[optB88-vdW] Hf2VIn (space group P4/mmm): theoretical energy gap = 0.00 eV
[hybrid DFT (HSE06)] AlB₄NAs₄ (space group R3m), under an applied pressure of 5 GPa: theoretical energy gap = 0.00 eV
[DFT (r2SCAN)] Ni₈PdAu₃ (space group P-6m2): E_f = 0.22 eV per atom
[PET-MAD-S 1.6 (machine-learned potential)] HgAlInS₂Te₂ (space group C2): E_f = -0.63 eV per atom
[optPBE-vdW] cyclohexasulfur (S), (11-20) biaxial strain, ε = -2.25%: atomic volume = 24.3 Å3/atom [measured: unstrained S (R-3): volume = 23.56 Å³/atom (183 K, diffraction)]
[r2SCAN+rVV10] Rh₃CuAl₂ (space group P3m1): density of states N(E) averaged over approximately EF ± 0.2 eV = 0.492 states/eV per atom
[WC] Co₂NiAl (space group Fm-3m), uniaxial strain ∥ [111]: +1.6%: net magnetic moment μ = 0.59 μ_B/atom
[PET-OMAD-S+D3(BJ) (machine-learned potential)] As2S7 (space group P-1) (remark: without LO-TO splitting): highest phonon wavenumber at q = 0 (without LO–TO splitting) = 457 cm⁻¹
[hybrid DFT (HSE06)] TiWCo₅Pt (space group Pmm2): lowest zone-center optical phonon frequency (negative if imaginary) = 115.1 cm⁻¹
[hybrid DFT (HSE06)] lapieite (CuNiSbS₃), (001) biaxial strain, ε = +1%: theoretical minimum direct band gap = 1.452 eV
[WC] AgFeP (space group P4/nmm), under an applied pressure of 1.5 GPa: density of states N(E) averaged over approximately EF ± 0.2 eV = 0.291 states/eV per atom
[DFT (r2SCAN)] monoclinic AgCNS: me* = 0.69 mₑ
[DFT (r2SCAN)] D022 TaPd₃ (space group I4/mmm), (110) biaxial strain, ε = +0.5%: unit cell dimension a = 3.904 Å, unit-cell parameter c = 8.055 Å, theoretical density = 13.54 g/cm^3, average nearest-neighbor distance = 2.748 Å, shortest Pd–neighbor distance in the first coordination shell = 2.748 Å, largest Pd–ligand distance in the first coordination shell = 2.804 Å [measured: unstrained TaPd3 (I4/mmm): a = 3.88, c = 7.978 Å (diffraction)]
[DFT (PBEsol)] AuZn₂ (space group Immm), using the AuAg₂ cell parameters: density of states N(E) averaged over approximately EF ± 0.2 eV = 0.274 states/eV per atom
[DFT (PBEsol)] Pd₄LiAg₂ (space group Immm): theoretical energy gap = 0.00 eV
[hybrid DFT (HSE06)] Sn₃HfO₈ (space group C222), using the Sn₃GeO₈ cell parameters: bulk elastic modulus = 230 GPa
[optB86b-vdW] Ni₇Al (space group Fm-3m): net magnetic moment μ = 0.30 μ_B/atom
[DFT (r2SCAN)] BaTiS₃ (space group Pm-3m): theoretical density = 4.173 g/cm^3, average nearest-neighbor distance = 2.609 Å, unit cell dimension a = 4.820 Å, mean S-site bond distance (CN = 2) = 2.410 Å
[r2SCAN+rVV10] O (space group P42/mnm): atomic volume = 15.7 Å3/atom
[DFT (r2SCAN)] TiWMn (space group I4mm), (110) biaxial strain, ε = +1%: out-of-plane strain ε⊥ for the (110) orientation = -0.887 %
[DFT (r2SCAN)] WB₂ (space group R-3m): unit cell dimension a = 2.928 Å, unit-cell parameter c = 11.56 Å, theoretical density = 11.92 g/cm^3, average nearest-neighbor distance = 1.955 Å [measured: WB2 (hexagonal): density = 12.75 g/cm³]
[PET-OMAD-S (machine-learned potential)] Cr3Si-type Nb₃Al, under an applied pressure of 1.5 GPa: atomic volume = 16.9 Å3/atom
[rev-vdW-DF2] SbGaSe₂Te (space group R3m), under an applied pressure of 8 GPa: theoretical energy gap = 0.00 eV
[DFT (PBEsol)] Mg₂VO₃ (space group C2/m): theoretical energy gap = 0.16 eV